Computed values

compound	space group	system	expt.	theory	remark	result
triclinic LiCu3ZnSi2S7	P1, no. 1	-	-	DFT-HSE06	-	calculated minimum direct band gap 3.01 eV; density 3.52 g/cm^3; decomposition energy ΔE_d (compound minus competing phases) 5 meV atom⁻¹
orthorhombic LaC9	Amm2, no. 38	-	-	r2SCAN+rVV10	-	bulk modulus B 123 GPa
rhombohedral Ca3MoO6	R-3, no. 148	-	-	r2SCAN+rVV10	-	density 3.80 g/cm^3; decomposition energy ΔE_d (compound minus competing phases) 2 meV atom⁻¹; cohesion energy 5.95 eV atom⁻¹
rhombohedral perovskite praseodymium aluminate	-	ion: Cu, by: interstitial, directions: 1	-	a search for hops corrected in HSE06 (with a learned potential, which alone relaxed some or all structures)	-	lowest barrier to long-range interstitial Cu migration with the HSE06 hybrid functional 1.16 eV
trigonal HgSe (mercuric selenide)	P-3m1, no. 164	-	HgSe (F-43m): volume = 28.15 Å³/atom (diffraction)	r2SCAN+rVV10	-	cell volume per atom 29 Å³/atom
Y2In4O9	P-3c1	-	-	DFT-HSE06	-	calculated band gap 3.1 eV
trigonal Ca3ZnO4	P3_121, no. 152	-	-	DFT-r2SCAN	-	density 3.92 g/cm^3; decomposition energy ΔE_d (compound minus competing phases) 32 meV atom⁻¹; cohesion energy 5.18 eV atom⁻¹
Ru3IrGaGe3	R3	(10-14) surface	-	DFT-r2SCAN	-	surface energy γ 1.9 J m⁻²
monoclinic AgCdGaTe3	Cm, no. 8	-	-	HSEsol	-	ΔE_f -0.4 eV atom⁻¹
PbO	Im-3	-	PbO (tetragonal, P4/nmm): band gap = 1.9 eV (indirect)	DFT-HSE06	-	calculated band gap 3.3 eV
Li4CuGa2AsS8	P-42m	(110) surface	-	r2SCAN+rVV10	may be polar	surface energy γ 0.7 J m⁻²
BeS	Cc	-	BeS (zincblende, F-43m): formation enthalpy = -56 kcal/mol (298.15 K, solution calorimetry)	DFT-r2SCAN	-	ΔE_f -1.1 eV atom⁻¹
tetragonal Pt3Ga2Si4 (001) surface	P4/mbm, no. 127	-	-	DFT-r2SCAN	-	surface energy γ 1.3 J m⁻²
tetragonal Rh2InP2	I4/mmm, no. 139	face: (0 0 1)	-	r2SCAN+rVV10	-	weighted surface energy of the Wulff shape 0.66 J m⁻²; Wulff area ratio A_{hkl}/A_total for the dominant form 52 %; flatness of the equilibrium crystal shape 3.09; elongation of the Wulff shape 1; sphericity of the equilibrium crystal shape 0.77; proportion of the equilibrium crystal habit covered by {001} faces 52 %
ScNb2O6	P21/c	-	-	DFT-r2SCAN	-	cell volume per atom 12 Å³/atom
K3VO4	P63	-	-	DFT-r2SCAN	-	ΔE_f -2.3 eV atom⁻¹
InGaN2	C2	-	In0.5Ga0.5N (alloy, wurtzite, P63mc): band gap = 1.75 eV (film, 295 K, optical absorption)	DFT-r2SCAN	-	calculated band gap 0.5 eV
SmPt2Ge	Pnma	-	-	DFT (LDA)	-	bulk modulus B 161 GPa
monoclinic K3MoO5	C2/c, no. 15	-	-	r2SCAN+U	-	bulk modulus B 26 GPa
tetragonal ordered Ge0.75Si0.25	P-4m2, no. 115	-	-	r2SCAN+rVV10	-	elongation of the Wulff shape 1.02; flatness of the equilibrium crystal shape 1; Wulff area ratio A_{hkl}/A_total for the dominant form 38 %; weighted surface energy of the Wulff shape 1.36 J m⁻²; formation energy at a particle size of 5 nm 0.238 eV atom⁻¹; sphericity of the equilibrium crystal shape 0.97
CsSn7Se12S2	P-3	-	-	r2SCAN+rVV10	-	shear modulus 8 GPa; Young's modulus 21 GPa
monoclinic ZnScAlO4	P2/m, no. 10	-	-	DFT-HSE06	-	smallest vertical energy difference, up to 5 eV, between the electron band and the next band near the conduction band edge in HSE06 0.72 eV
rhombohedral ordered Sr0.5Ca0.5Te0.5Se0.5	R3m, no. 160	-	-	DFT-HSE06	-	calculated minimum direct band gap 3.26 eV; calculated SOC-corrected band gap 2.14 eV
hexagonal Ru5Si	P-62m, no. 189	compare: mixture	-	DFT-PBEsol	-	volume calculated with the PBEsol functional 13.17 Å³/atom; formation energy calculated with the PBEsol functional -0.049 eV atom⁻¹